Calculated properties

- Ti3Ru2Ga [P4/mmm]: HSE volume per atom 15 A^3/atom
- Pt5Ga [P-62m]: GGA-PBEsol volume per atom 15 A^3/atom
- Ga3AlAs2Sb2 [Pmm2]: GGA-PBEsol volume per atom 26 A^3/atom
- HfZr3Ni2Ga6 [R3m]: r²SCAN volume per atom 16 A^3/atom
- Pb3Si [Pmma]: BLYP volume per atom 41 A^3/atom
- Ba4Hg [I4/m]: r²SCAN+SOC volume per atom 52 A^3/atom
- TiAg5 [P-62m]: r²SCAN volume per atom 17 A^3/atom
- Mg2TiAl [P4/mmm]: rSCAN volume per atom 18 A^3/atom
- ReMo2S4SeTe [Cm]: rVV10 volume per atom 20 A^3/atom
- Sc2GeTe [P63/mmc], +3.6% uniaxial strain along [11-20]: optPBE-vdW volume per atom 24 A^3/atom
- GaAlB2P4 [Pm], -0.8% biaxial strain in the (100) plane: DFT-LDA volume per atom 15 A^3/atom
- Cs3CuF6 [P-1], at 4 GPa: HSE volume per atom 19 A^3/atom
- L12 Ni3Sn, +1.5% biaxial strain in the (001) plane: PET-MAD-S 1.6 (machine-learned potential) volume per atom 13 A^3/atom; vs experimental value: unstrained Ni3Sn (Pm-3m): volume = 13.03 Å³/atom (diffraction)
- YTi2Rh3 [P4/mmm]: DFT-LDA volume per atom 16 A^3/atom
- Cs2Cd2SnTe4 [C2/m], -1% uniaxial strain along [100]: GGA-PBEsol volume per atom 37 A^3/atom
- MnFePt2Ni8 [C2/m]: HISS volume per atom 13 A^3/atom
- TiPd5Zn [P4/mmm]: HSE volume per atom 16 A^3/atom
- LaLuCu2O2Se2 [P4mm]: PBEsol+U volume per atom 17 A^3/atom
- TaNi [P4/nmm]: HSE volume per atom 14 A^3/atom
- Ti2Tl [I4/mmm]: rSCAN volume per atom 19 A^3/atom
- antiperovskite La3AlN [Pm-3m]: GGA-PBEsol volume per atom 25 A^3/atom
- SnGe8Pb3 [Pmm2], at 1 GPa: SevenNet-0 (machine-learned potential) (remark: doubtful: it relaxed to a cell whose proportions differ from the given one's by over 8%) volume per atom 29 A^3/atom
- lutetium nickel borocarbide [I4/mmm], +0.5% uniaxial strain along [001]: HSE volume per atom 10 A^3/atom
- MgLaAg2Hg2 [P-3m1]: PET-MAD-S 1.6 (machine-learned potential) volume per atom 23 A^3/atom
- eta-AuSn4 [Ccce]: r²SCAN volume per atom 26 A^3/atom; vs experimental value: AuSn4 (Aea2): volume = 24.84 Å³/atom (diffraction)
- SnInSeS [R3m]: BEEF-vdW volume per atom 27 A^3/atom
- BaSr3O4 [Pm-3m], -2% biaxial strain in the (001) plane: HISS volume per atom 18 A^3/atom
- 3R-cuprous aluminate, -0.8% uniaxial strain along [11-20]: GGA-PBEsol volume per atom 10 A^3/atom; vs experimental value: unstrained CuAlO2 (R-3m): volume = 10.04 Å³/atom (diffraction)
- LiHIBr [Cm]: PET-OMat-S (machine-learned potential) volume per atom 28 A^3/atom
- Sc2InYN4 [P2/m]: PET-OMAD-S (machine-learned potential) volume per atom 12 A^3/atom
- In2Ga2AsP3 [R3m], at 1 GPa: SevenNet-0 (machine-learned potential) volume per atom 24 A^3/atom
- SrAu2Zn [R-3m]: GGA-PBEsol volume per atom 23 A^3/atom